DFT results

Ti2CuHg (P4/nmm, No. 129) was studied in DFT (r2SCAN), where its mass per unit volume equals 9.08 g/cm3, its formation energy with respect to competing phases equals 36 meV/atom, its atomisation energy per atom equals 3.53 eV per atom and its total density of states (TDOS) at E_F equals 0.47 per eV per atom.
Within DFT (r2SCAN), FeCo7Cu2Te2 (P3m1, No. 156) is found to have an atomic volume of 15.1 Å³/atom.
Within BEEF-vdW, on RPBE's structures, Fe2MnSi (110) (Fm-3m, No. 225) (slab: large) is found to have a ΔE_ads of N* (DFT, BEEF-vdW) of -0.50 eV, a ΔE_ads of O* (DFT, BEEF-vdW) of -1.16 eV and a ΔE_N* − ΔE_O* from BEEF-vdW of 0.66 eV.
Cd2AlPaO6 (P21/c, No. 14) was studied in DFT (r2SCAN), where its theoretical VBM–CBM gap equals 2.68 eV.
Sr2Bi2O5 (P-3, No. 147) was studied in r2SCAN+rVV10, where its E_form equals -2.06 eV per atom.
Within r2SCAN+U, Y7TiGeW7O32 (P1, No. 1) is found to have a mass per unit volume of 7.05 g/cm3 and a formation energy with respect to competing phases of 92 meV/atom.
NaLiGd2Si4N8 (101) (Pca21, No. 29) was studied in DFT (r2SCAN) (remark: perhaps lowered by a distortion), where its surface energy per unit area equals 1.76 J m-2.
Within DFT (r2SCAN), an isolated Cu impurity in UCo3B2 (P6/mmm, No. 191) is found to have a solution enthalpy ΔH_sol of copper of 0.83 eV, a Cu dissolution enthalpy under solute-saturated conditions of 0.83 eV, a misfit volume of Cu of 8.3 Å^3 and a ΔH_sol(saturation) − ΔH_sol(elemental reference) of 0.00 eV.
Within DFT (r2SCAN), LaNi4Si (Cmmm, No. 65) is found to have a magnetic moment per atom of 0.00 μB per atom.
Within r2SCANh, Sr4Bi2Te (I-42d, No. 122) is found to have a theoretical VBM–CBM gap of 1.85 eV.
Ir2BeSi (P21) was studied in DFT (r2SCAN), where its atomic volume equals 12.4 Å³/atom.
Within hybrid DFT (HSE06), Ta2O5 (I4/mmm, No. 139) is found to have a theoretical E_g (direct) of 3.10 eV and a theoretical fundamental gap including spin–orbit effects of 2.60 eV. Experiment gives Ta2O5 (Amm2) a band gap of 4.0 eV (powder, diffuse reflectance).
Within DFT (r2SCAN), Ca3Sn2O7 (Cmc21, No. 36) is found to have a mass per unit volume of 4.99 g/cm3, a formation energy with respect to competing phases of 25 meV/atom and an atomisation energy per atom of 5.33 eV per atom.
Within DFT (r2SCAN), Ca2BeZn3P4 (P-3m1) is found to have an E_form of -0.83 eV per atom.
LiNi5Sn3 (P6322) was studied in DFT (r2SCAN), where its E_form equals -0.16 eV per atom.
The (210) surface of Cs2PdTe2 (Pmmn) was studied in r2SCAN+rVV10, where its surface energy per unit area equals 0.38 J m-2.
Within DFT (r2SCAN), a H_{i} center in BiInSn6Te8 (P4/mmm, No. 123) is found to have a H binding energy (one added atom) of -0.84 eV, a relaxation volume of one H interstitial of 35.8 Å^3 and a net spin moment change of the simulation cell after inserting one hydrogen atom of 0.00 μB.
Within DFT (r2SCAN), Mn2SiO5 (Pnnm, No. 58) is found to have an E_form of -2.40 eV per atom.
CuBeAlSiPN5 (170) (C2221, No. 20) was studied in DFT (r2SCAN), where its surface energy per unit area equals 2.40 J m-2.
α-AgVO3 was studied in r2SCAN+U, where its magnetic moment per atom equals 0.00 μB per atom.
Within DFT (r2SCAN), Li2CaLa2Ta2SiO12 (I41/acd, No. 142) is found to have a magnetic moment per atom of 0.00 μB per atom.
RbV4O10 (001) (P21/m, No. 11) was studied in DFT (r2SCAN), where its surface energy per unit area equals 0.11 J m-2.
SrY4O6 (Cmcm, No. 63) was studied in DFT (r2SCAN), where its magnetic moment per atom equals 0.00 μB per atom.
Ba2ZnTeF4 (Pm, No. 6) was studied in DFT (r2SCAN), where its atomic volume equals 21.5 Å³/atom.